First-principles data

Crystal  Symmetry  System  Functional  Remark  Result  lab value
SnSi5Ge6  Cm  -  HSE06  -  computed band gap 0.84 eV  -
In4Sb3N  P-43m  -  PBEsol  doubtful: it includes the strain energy of another functional's geometry  energy of formation 0.14 eV/atom  -
SrCr2As2  I4/mmm  +3.6% uniaxial strain along [001]  PBE  -  volume 20.4 Å³/atom  -
orthorhombic Zn3SSe2  Cmc21  -  MACE-MPA-0 (machine-learned potential)  -  volume 22.6 Å³/atom  -
hexagonal Ru2B3  P63/mmc  -  MS2  doubtful: it includes the strain energy of another functional's geometry  energy of formation -0.23 eV/atom  -
rhombohedral Li8HfO6  R-3  +2% biaxial strain in the (0001) plane, other dimensions held  GLLB-SC  -  hole mass (harmonic mean over directions) 1.568 m_e  -
hexagonal PdRuSi  P-62m  +2% biaxial strain in the (0001) plane, other dimensions held  PBEsol  -  net moment 0.11 μB/atom  -
tetragonal MgSnO2  P4mm  on the lattice of CdSnO2  vdW-DF2  -  hole mass (harmonic mean over directions) 1.694 m_e  -
cubic SrSnO3  -  -  rSCAN  without LO-TO splitting  top optical phonon 714 cm-1  -
monoclinic MgCd4ZnTe6  Cm  -  r2SCAN  -  mean electron mass 0.11 m_e  -
trigonal SrSiCO  P3m1  -  r2SCAN  -  density of states within about 0.2 eV of the Fermi level 0.906 states/eV per atom; mean Fermi velocity 1.529 10⁵ m/s  -
beta-Fe2PO5  -  -  r2SCAN  -  volume 11.1 Å³/atom  volume 11.08 Å³/atom (293 K, diffraction)
cubic Ba2SrIrO6  Fm-3m  -  PBE  not the ground state  energy of formation -2.09 eV/atom  -
tetragonal ThBiSe  P4/nmm  -  PBEsol  -  bulk modulus 81 GPa  -
orthorhombic Ti2MoNbRu4  Pmmm  -  PET-MAD-S 1.6 (machine-learned potential)  -  volume 14.9 Å³/atom  -
GaAlTe2  -  two-dimensional (2D) nanosheet, +0.8% biaxial strain in its plane  PBE0@PBE  doubtful  electron affinity 3.10 eV  -